First-principles data

Q: What does r2SCAN+U give for Al2VO5 (space group Cmcm)?
A: The computed band gap is 0.69 eV.

Task: estimate the DFT (r2SCAN) result for Ni2GeP (space group Pbcm).
Answer: computed band gap 0.00 eV

Task: estimate the hybrid DFT (HSE06) result for CoC5H5O4NS·3H2O (space group P21).
Answer: computed band gap 4.76 eV

Q: What does DFT (r2SCAN) give for half-Heusler ZrNiSn (space group F-43m)?
A: The computed band gap is 0.62 eV.
Experimentally, it has a band gap of 0.46 eV (activation of high-temperature resistivity).

Task: estimate the hybrid DFT (HSE06) result for Na2Pb2Ge2O7 (space group P-3).
Answer: computed band gap 3.70 eV

Q: What does hybrid DFT (HSE06) give for Rb2LiScF6 (space group Fm-3m)?
A: The computed band gap is 9.39 eV.

Q: What does GW (G0W0 from r2SCAN) give for Sc2O2S (space group P63/mmc) (start: r²SCAN)?
A: The computed band gap is 3.88 eV.

Q: What does DFT (r2SCAN) give for Na4Li5(BO3)3 (space group C2/c)?
A: The computed band gap is 4.67 eV.

Q: What does G0W0 with spin-orbit coupling give for CaHgSn2As4 (space group I-4)?
A: The computed band gap is 0.31 eV.

Q: What does r2SCAN+rVV10 give for Hg3Te2S (space group P3m1)?
A: The computed band gap is 0.00 eV.

Q: What does hybrid DFT (HSE06) give for Li3TlCl6 (space group R3)?
A: The computed band gap is 3.51 eV.

Task: estimate the hybrid DFT (HSE06) result for CdBeS2 (space group I-42d).
Answer: computed band gap 3.56 eV

Task: estimate the G0W0 with spin-orbit coupling result for Pb3TiO6 (space group Cmc21).
Answer: computed band gap 2.20 eV

Task: estimate the hybrid DFT (HSE06) result for ZnTe (space group F-43m).
Answer: computed band gap 2.24 eV
Experiment gives it a band gap of 2.25 eV (sphalerite, at Γ).

Q: What does DFT (r2SCAN) give for NaGd4S5 (space group Immm)?
A: The computed band gap is 0.00 eV.

Task: estimate the DFT (r2SCAN) result for hexagonal ZrP (space group P63/mmc).
Answer: computed band gap 0.00 eV

Task: estimate the hybrid DFT (HSE06) result for LiSrSb (space group Pnma).
Answer: computed band gap 1.20 eV

Task: estimate the DFT (r2SCAN) result for La3In5TaO14 (space group P321).
Answer: computed band gap 0.00 eV

Task: estimate the DD-r2SCANH with spin-orbit coupling result for chalcopyrite BeGeAs2.
Answer: computed band gap 1.19 eV

Task: estimate the hybrid DFT (HSE06) result for VOF2 (space group I4cm).
Answer: computed band gap 3.98 eV

Task: estimate the DFT (r2SCAN) result for Fe3Ir2 (space group C2/m).
Answer: computed band gap 0.00 eV

Task: estimate the hybrid DFT (HSE06) result for ScI2Br (space group C2/m).
Answer: computed band gap 2.97 eV

Task: estimate the DFT (r2SCAN) result for stannite CuZn2GaSe4 (space group I-42m).
Answer: computed band gap 1.04 eV

Q: What does hybrid DFT (HSE06) give for SrCaP2 (space group P-62m)?
A: The computed band gap is 1.13 eV.

Q: What does hybrid DFT (HSE06) give for RbNa(OH)2 (space group I4/mcm)?
A: The computed band gap is 5.44 eV.

Q: What does GW (G0W0 from r2SCAN) give for C4H2ON3ClF6 (space group P-1)?
A: The computed band gap is 6.49 eV.

Task: estimate the DFT (PBEsol) result for Lu6Ni2Sn (space group Immm).
Answer: computed band gap 0.00 eV

Q: What does DFT (r2SCAN) give for ZrMn6Si6 (space group P6/mmm)?
A: The computed band gap is 0.00 eV.

Q: What does hybrid DFT (HSE06) give for natroxalate (Na2C2O4)?
A: The computed band gap is 5.13 eV.

Q: What does hybrid DFT (HSE06) give for SiTe (space group R-3m)?
A: The computed band gap is 0.00 eV.
In experiments on SiTe (amorphous), the optical gap is 1.24 eV (mobility edge to mobility edge transition, pump-probe reflectivity).

Q: What does DFT (r2SCAN) give for Pm4Si3 (space group I-43d) (remark: 4f levels left out)?
A: The computed band gap is 0.00 eV.

Q: What does hybrid DFT (HSE06) give for BaZn(BO3)F (space group P-6)?
A: The computed band gap is 5.47 eV.
In the lab, it shows an optical gap of 5.56 eV (UV cut-off).